Computed values

compound  symmetry  case  method  remark  result  observed
Ge2Sc2SeTe4  Cm  -  GGA-PBEsol  -  ρ 5.625 g/cm³; ⟨d_NN⟩ 2.754 Å; cell parameter a 12.85 Å; b 5.777 Å; unit-cell parameter c 9.168 Å; β angle of the conventional unit cell 134.3 degrees  -
NiAs-type PtSb (10-10) surface  -  slab thickness = 3.7 Å  vdW-DF-C09  -  average DOS within approximately ±0.2 eV of the Fermi level 0.946 states/eV per atom  -
AgAl3  P-6m2  (11-20) surface, 7.2 Å film  LDA  doubtful  average DOS within approximately ±0.2 eV of the Fermi level 0.440 states/eV per atom  -
Al4GeO8  C2/m  (001) surface, 7.6 Å film  LDA  -  calculated minimum direct energy gap 1.886 eV  -
ordered In0.8Al0.2P  R3m  -  LAK  -  calculated minimum direct energy gap 2.000 eV  In0.8Al0.2P (P63mc): band gap = 1.8 eV (nanostructure, 300 K, broad cathodoluminescence peak assigned to the shell)
GeBi4Te7  P-3m1  neutral Bi monovacancy (V_Bi) (site 2 of 2), 36 atoms per supercell, pure elements as reference  PET-OMat-S (machine-learned potential)  doubtful: it includes the strain energy of another functional's geometry  formation energy E_f 1.83 eV  -
β-TaNO (010) surface  -  slab thickness = 5.1 Å  HSE06@PBE  -  ionization energy 4.11 eV  -
Sn2SiS4  P21/c  Au on the Sn site (Au_Sn) (3-fold site), 1/8 substitution  rev-vdW-DF2  -  cell parameter a 8.182 Å; b 8.236 Å; unit-cell parameter c 11.43 Å; doped-site bond distance d_avg, averaged over the 3 nearest neighbours 2.477 Å; ΔV_atom/V_atom 0.039 %  -